DFT results

In the lab, Hg2Nb2O7 (Fd-3m) shows a band gap of 1.8 eV. Within HSE06, Hg2Nb2O7 in Fd-3m is found to have a calculated least direct gap of 2.69 eV and a calculated band gap with spin-orbit coupling of 1.99 eV.
In experiments on Ba2ScTaO6 (Fm-3m), the band gap is 4.66 eV (powder, diffuse reflectance). double perovskite Ba2ScTaO6 in Fm-3m was studied in HSE06, where its calculated least direct gap equals 4.68 eV and its calculated band gap with spin-orbit coupling equals 4.61 eV.
Mg4As2Te in I-4m2 was studied in HSE06+D3, where its calculated least direct gap equals 2.32 eV, its calculated band gap with spin-orbit coupling equals 2.18 eV, its density equals 3.53 g/cm³ and its energy above competing phases equals 92 meV/atom.
Within HSE06, nitric acid monohydrate in #146 is found to have a calculated least direct gap of 5.89 eV.
Within r²SCAN, Cu2Ga2TeS3 in #5 is found to have a calculated least direct gap of 0.96 eV.
Within HSE06, BeSb2 in C2/c is found to have a calculated least direct gap of 0.73 eV and a calculated band gap with spin-orbit coupling of 0.42 eV.
Within HSE06, cobalt pyrovanadate in #14 is found to have a calculated least direct gap of 3.26 eV.
Zn2TeO5 in #63 was studied in HSE06, where its calculated least direct gap equals 3.21 eV, its calculated band gap with spin-orbit coupling equals 3.21 eV, its density equals 5.68 g/cm³ and its energy above competing phases equals 30 meV/atom.